Benchmark for Zr6RuTe2 (P-62m)

Lattice constant c. Calculations give 3.636 Å with r²SCAN. In the lab it is 3.622 Å (polycrystal, 295 K, synchrotron powder XRD).

Lattice constant a. Calculations give 7.874 Å with r²SCAN. Measurements give 7.82 Å (polycrystal, 295 K, synchrotron powder XRD).